[r2SCAN+U, scaled to measurement] MgCl2 in I-42d: Mn²⁺ emission energy (r2SCAN+U) = 2.40 eV
[VASP (PBE)] 3C-SiC(111) C face strained by −1% and fully capped with CN and CH3 groups in a 2:1 ratio (remark: counted from the hydrogen-terminated face): surface stress change Δτ = -3.80 N/m
[HSE06] LaAgO2 in R-3m: calculated smallest direct gap = 4.27 eV
[r2SCAN] La2MgSnO6 in R-3: volumetric mass density = 6.66 g/cm³, ΔE vs. competing phases = 14 meV/atom, atomization energy per atom = 6.05 eV atom⁻¹
[r2SCAN] Si: the Si(001) surface with 1 Hf, 1 N and 1 H added, and 1 Si removed, structure edf215: E − E_start = -1.28 eV
[r2SCAN] Sr3(BO3)2 in R-3c: total magnetic moment per atom = 0.00 μ_B/atom
[r2SCAN] ZnAl8As9 in Imm2: cell volume per atom = 22.8 A^3/atom
[r2SCAN] TlPbPO4 in Pnma: highest hole effective mass in any crystal direction = 12.88 mₑ, energy separation between the highest and second-highest valence bands at the VBM k-point = 0.00 eV, minimum interband spacing to the next-higher band over near-edge electron states = 0.00 eV, minimum energy spacing between the highest and second-highest valence bands near the band edge = 0.00 eV, magnitude of the exchange splitting of the conduction band edge = 0.00 eV, magnitude of the exchange splitting of the valence band edge = 0.00 eV
[r2SCAN] HgMo6S8 in R-3: formation energy from the elements = -0.74 eV atom⁻¹
[r2SCAN] bismoclite (bismuthyl chloride): cell volume per atom = 19.2 A^3/atom; vs measured: volume 18.49 Å³/atom (293 K, diffraction)
[our DFT code (r2SCAN)] 10^20.56 cm⁻³ Be-doped GaSb from growth at 700 °C and anion share 0.9: acceptor ionization energy = 0.00997 eV, log₁₀(solubility/cm⁻³) = 20.64
[r2SCAN+rVV10] (0001)-oriented ThIr3Sn2 surface in P6/mmm: workfunction = 4.15 eV
[HSE06] Cu3BrCl2 in Imm2: calculated smallest direct gap = 2.34 eV
[r2SCAN+rVV10] titanium nitride fluoride in P4/nmm: calculated energy band gap = 0.78 eV
[PBE] (0001)-oriented CsSrY2Te4 surface in R-3m: workfunction = 1.58 eV
[r2SCAN] TiCuGe2 in P-3m1: formation energy from the elements = -0.13 eV atom⁻¹
[r2SCAN] NdThAl4 in P6/mmm, H interstitial defect (H_i) (remark: 4f moments left out): interstitial hydrogen binding energy = 0.44 eV, lattice volume expansion due to a single hydrogen interstitial = -0.2 Å³, Δμ_tot of the cell upon incorporation of a single H atom = 0.00 μ_B
[r2SCAN] Ho2RuPt in Fm-3m: volumetric mass density = 13.18 g/cm³, ΔE vs. competing phases = 51 meV/atom, electronic density of states at the Fermi level N(E_F) = 0.38 per eV per atom
[r2SCAN+rVV10] Li2PbZnO4 in Pc: formation energy from the elements = -1.61 eV atom⁻¹
[r2SCAN] YIrSb in Pnma: formation energy from the elements = -1.01 eV atom⁻¹
[r2SCAN+rVV10] La3Ac2Ni6Si6 in I4/mmm, (001) surface, no spin: γ_surf = 0.53 J m-2
[r2SCAN+rVV10] Pm2SnI2 in R-3m: sliding energy barrier = 1.35 meV/Å^2
[r2SCAN] BaLaCu3 in R-3m: total magnetic moment per atom = 0.00 μ_B/atom
[r2SCAN+rVV10] sulvanite-type Cu3NbTe4: minimum anti-site pair energy = 2.86 eV
[PET-MAD, on structures that it relaxed and DFT didn't] TiMoRu2As2 in P21/m, (101) surface (remark: on (101), nearest to Ti): dissociative adsorption energy of N2 with fragments on neighboring sites, relaxed and evaluated with a machine-learned potential = -1.80 eV
[r2SCAN] TaNbC2 in I41/amd: calculated energy band gap = 0.00 eV
[RPBE] (10-11)-oriented DyMgCoNi3 surface in R3m: ΔE_ads of undissociated N2 at the RPBE level = -0.80 eV
[r2SCAN+rVV10] PaC in P63/mmc: volumetric mass density = 10.69 g/cm³, ΔE vs. competing phases = 400 meV/atom, atomization energy per atom = 7.47 eV atom⁻¹, electronic density of states at the Fermi level N(E_F) = 1.13 per eV per atom
[VASP (r2SCAN)] GaP:Mg ([Mg] = 1.2×10¹⁶ cm⁻³, ε = +0.45%) (remark: the next with an even envelope): spacing to the next energy level = 26.0 meV
[r2SCAN] LaCo4B4 in P4_2/n, H interstitial defect (H_i): interstitial hydrogen binding energy = -0.46 eV, lattice volume expansion due to a single hydrogen interstitial = 2.8 Å³, Δμ_tot of the cell upon incorporation of a single H atom = 0.96 μ_B
[PBE] (001)-oriented RbLu4In5 surface in P4/mmm, terminated at a different atomic plane: γ_surf = 0.39 J m-2
[r2SCAN] BaBAsO5 in P3121: formation energy from the elements = -2.40 eV atom⁻¹